DFT (PBEsol) gives Al3As2InSb2 (R3m, rhombohedral) an average volume per atom of 27.2 Å^3/atom.

r2SCAN meta-GGA predicts that MgCd3Se4 (R3m) has an average volume per atom of 28.2 Å^3/atom.

SCAN predicts that BaPbTe2 (P4/mmm, tetragonal) has an average volume per atom of 39.4 Å^3/atom.

MACE-MPA-0 (machine-learned potential) gives Sn5GeSe6 (C2/m) an average volume per atom of 26.8 Å^3/atom.

r2SCAN meta-GGA predicts that alpha-O4TeV (+0.5% biaxial strain parallel to (100)) has an average volume per atom of 12.8 Å^3/atom. In the lab, unstrained O4TeV (P21/c) shows a volume of 12.78 Å³/atom (diffraction).

r2SCAN+D3(BJ)-ATM predicts that GeSeTe (Immm, orthorhombic) has an average volume per atom of 30.3 Å^3/atom.

GAM predicts that SrPbCu4O6 (C2/m) has an average volume per atom of 14.6 Å^3/atom.

SCAN+rVV10 predicts that Hg6STe5 (P3m1) has an average volume per atom of 32.4 Å^3/atom.

HSE06+D3(BJ) gives CS2 (carbon disulfide) (Cmce, orthorhombic) (at a pressure of 4 GPa) an average volume per atom of 19.6 Å^3/atom.

r2SCAN meta-GGA gives Al2CoIr2MoTi2 (P-4m2, tetragonal) (remark: doubtful) an average volume per atom of 14.1 Å^3/atom.

rev-vdW-DF2 gives 2H-tungsten ditelluride (at a pressure of 3 GPa) an average volume per atom of 23.9 Å^3/atom.

r2SCAN meta-GGA predicts that NiV (P4/mmm, tetragonal) (under uniaxial strain of +1% in the [001] direction) has an average volume per atom of 11.7 Å^3/atom.

r2SCAN meta-GGA gives cubic titanium trialuminide (-1.5% biaxial strain parallel to (001)) an average volume per atom of 15.1 Å^3/atom.

DFT (PBEsol) gives Pd8Pt (I4/mmm, tetragonal) an average volume per atom of 14.6 Å^3/atom.

PET-OMat-S (machine-learned potential) predicts that AlNiRu2 (Fm-3m, cubic) (+0.5% biaxial strain parallel to (001)) has an average volume per atom of 13.0 Å^3/atom.

HSE06 hybrid DFT gives BaSrBiSbO6 (F-43m) an average volume per atom of 15.4 Å^3/atom.

DFT (PBEsol) gives Ag7Cu (P4/mmm, tetragonal) (-2% biaxial strain parallel to (110)) an average volume per atom of 15.7 Å^3/atom.

HSE06 hybrid DFT predicts that GaOSc3 (C2/c, monoclinic) has an average volume per atom of 17.8 Å^3/atom.

HSE06 hybrid DFT gives Cs2CuAuCl2Br4 (I4/mmm) (-1% uniaxial strain along [100]) an average volume per atom of 33.5 Å^3/atom.

BLYP gives AuScSn (P-62m, hexagonal) an average volume per atom of 23.0 Å^3/atom. Experiment gives AuScSn (F-43m) a volume of 22.04 Å³/atom (diffraction).

HSE03 predicts that Mo2Zr5 (I4/mmm, tetragonal) has an average volume per atom of 20.8 Å^3/atom.

CHGNet 0.3.0 (machine-learned potential) predicts that ZnPbTi4N2 (P-6m2) (+1.6% biaxial strain in the (0001) plane) has an average volume per atom of 14.6 Å^3/atom.

DFT-LDA gives NbPtS6Ta (Cm, monoclinic) an average volume per atom of 19.0 Å^3/atom.

MACE-MPA-0 (machine-learned potential) gives O2PdRh (R-3m, rhombohedral) (under uniaxial strain of -2.4% in the [0001] direction) an average volume per atom of 12.5 Å^3/atom.

DFT (PBEsol) predicts that AsLaOPt (P4/nmm, tetragonal) has an average volume per atom of 18.1 Å^3/atom.

HSE06 hybrid DFT gives La4PtO8 (Cmmm) (at 6 GPa) an average volume per atom of 13.8 Å^3/atom.

DFT (PBEsol) gives AlFe14Mn (Cmmm, orthorhombic) (under uniaxial strain of +1.5% in the [001] direction) an average volume per atom of 11.0 Å^3/atom.

SG4 predicts that Hg2P4PbSi (I-4, tetragonal) has an average volume per atom of 23.4 Å^3/atom.

DFT (PBEsol) gives AlN7Sc5Y (R3m, rhombohedral) an average volume per atom of 11.2 Å^3/atom.

r2SCAN meta-GGA predicts that FeIn3Rh2 (P4/mmm, tetragonal) (remark: not the ground state) has an average volume per atom of 16.5 Å^3/atom.

DFT-LDA gives CuHf2IrTi2 (P4/mmm, tetragonal) an average volume per atom of 16.0 Å^3/atom.

PET-MAD-S 1.6 (machine-learned potential) predicts that Bi3CsMg2Zn2 (R-3m, rhombohedral) has an average volume per atom of 32.0 Å^3/atom.